formula, symmetry, system, theory, remark, result, experiment
(110) RePtS2Te2 surface, Imm2, film 15.3 angstroms in thickness, GGA-PBEsol, -, surface energy γ 0.45 J/m2, -
monoclinic ZrO2, P21/c, "(010) surface, 10.4 Å film", optB86b-vdW, -, VBM depth below vacuum 3.70 eV, -
Bi2Sb2STe2Se3, Pm, -, PBE+D3(BJ), -, mixing enthalpy with respect to Pm Bi2Sb2STe5 and Pm Bi2Sb2SSe5 10.85 meV atom⁻¹, -
(11-20) NbZrN2 surface, P-6m2, film 4.6 angstroms in thickness, r²SCAN, doubtful: it includes the strain energy of another functional's geometry, surface energy γ 2.55 J/m2, -
YCoNi3B, C222, -, SevenNet-l3i5 (machine-learned potential), -, vt (polycrystal) 2.858 km s⁻¹; Debye temperature from elastic constants 412.4 K, -
(110) FeNiP4 surface, P2/m, film 5.0 angstroms in thickness, GGA-PBEsol, doubtful, mean density of states in a window of roughly ±0.2 eV centred on EF 0.415 states/eV per atom, -
(100) ordered Sn0.6Ge0.4 surface, P4/mbm, film 12.0 angstroms in thickness, r²SCAN, -, surface energy γ 0.32 J/m2, -
Ni2B, I4/mcm, -, GGA-PBEsol, -, mean density of states in a window of roughly ±0.4 eV centred on EF 0.614 states/eV per atom, -
(11-20) ordered In0.8Ga0.2As surface, R3m, film 8.5 angstroms in thickness, r²SCAN, -, calculated energy band gap 1.25 eV, "In0.8Ga0.2As (alloy, zinc blende, F-43m): band gap = 0.52 eV (film, 300 K, photoluminescence)"
B3PN2, Cmc21, "Si substitutional on B (Si(B)) (4-fold site), 16.7% Si doping", r²SCAN, -, calculated HOMO-LUMO energy gap ΔEHL 0.000 eV, -
(0001) phenacite-type germanium nitride surface, -, film 4.7 angstroms in thickness, HSE06@PBE, -, calculated smallest valence-to-conduction band gap at the same k-point 1.373 eV, -
vacancy-ordered double perovskite cesium hexachlorostannate, -, -, r²SCAN, -, a-axis length 10.47 Å, a = 10.381 Å (cubic)
SnSSe, Cm, "2D sheet, 1 monolayer", HSE06@PBE, doubtful, VBM depth below vacuum 6.53 eV, -
WMoIn2As2, C2/m, -, GGA-PBEsol, -, a-axis length 9.858 Å; lattice constant b 3.332 Å; c lattice constant 6.770 Å; D_calc 10.45 g/cm3; average nearest-neighbor distance ⟨dNN⟩ 2.715 Å; β (conventional cell) 109.5 deg, -
(11-20) CuPt-ordered GaP0.5As0.5 surface, -, film 4.0 angstroms in thickness, GGA-PBE, -, surface energy γ 0.48 J/m2, -
Ti5VN6, C2/m, -, PET-OMat-S (machine-learned potential), -, mean atomic volume 9.5 Å³ per atom, -
(101) CeFe2Si2 surface, I4/mmm, film 3.6 angstroms in thickness, DFT-LDA, doubtful, average nearest-neighbor distance ⟨dNN⟩ 2.304 Å; geometric slab thickness excluding atomic radii 2.877 Å; shortest interatomic distance d_min 2.196 Å, -
GeTiO4, Cmmm, "(100) surface, 6.4 Å film", DFT-LDA, -, VBM depth below vacuum 8.09 eV, -
(100) NbW2 surface, I4/mmm, film 6.4 angstroms in thickness, GGA-PBE, -, mean density of states in a window of roughly ±0.2 eV centred on EF 0.928 states/eV per atom, -
W2MoSi6, C2/m, -, WC, doubtful: it includes the strain energy of another functional's geometry, formation energy per atom -0.46 eV per atom, -
(001) Ga2Ge2O7 surface, C2/c, film 4.6 angstroms in thickness, HSE06@PBE, -, electron affinity 3.78 eV, -
Ga6P2AsSb3, Pm, "neutral Ga-on-P antisite (Ga(P)) (site 1 of 2), supercell size: 24 atoms, reference: pure elements", PBE+D3(BJ), doubtful: it includes the strain energy of another functional's geometry, formation energy 1.39 eV, -
cinnabar-type HgSe, P3121, "(10-10) surface, 6.2 Å film", r2SCAN+rVV10, -, electron affinity 4.48 eV, -
CZTSe (Cu2ZnSnSe4), I-42m, "neutral Cu-on-Sn antisite (Cu(Sn)), 32-site supercell", GGA-PBE, -, mean radial displacement of the defect's first coordination shell (positive outward) -0.191 Å; maximum host-atom displacement Δr_max 0.195 Å, -
MgZnSe2, R3m, "(11-20) surface, 4.1 Å film", GGA-PBEsol, -, VBM depth below vacuum 6.11 eV, -
MgCd2Cl6, P-31m, "2D sheet, 1 monolayer", r2SCAN+D3(BJ), -, average nearest-neighbor distance ⟨dNN⟩ 2.541 Å; vertical height h between the lowest and highest atoms 2.850 Å; a-axis length 6.510 Å, -
Li4Mg2SiSn, Cmm2, "neutral vacancy on the Si sublattice (V(Si)), 32-site supercell", B3LYP, -, maximum spin magnetic moment on a single atom 0.000 μ_B, -
monoclinic HfO2, P21/c, "(010) surface, 7.7 Å film", SevenNet-0 (machine-learned potential), -, surface energy γ 2.31 J/m2, -
(11-20) TiCrC2 surface, R-3m, film 7.3 angstroms in thickness, r²SCAN, -, mean density of states in a window of roughly ±0.2 eV centred on EF 0.546 states/eV per atom, -
YLuNi2Sb2, P-4m2, -, r²SCAN, -, calculated energy band gap 0.34 eV, -
(010) LiNb2O5 surface, Pmmn, film 6.1 angstroms in thickness, GGA-PBEsol, doubtful, mean density of states in a window of roughly ±0.2 eV centred on EF 0.258 states/eV per atom, -
Ga3Al3P5As, Pmm2, "Sn substitutional on P (Sn(P)) (site 1 of 3), 1-in-10 replacement", GGA-PBE, -, calculated HOMO-LUMO energy gap ΔEHL 0.000 eV; calculated maximum gap around the Fermi energy 0.212 eV, -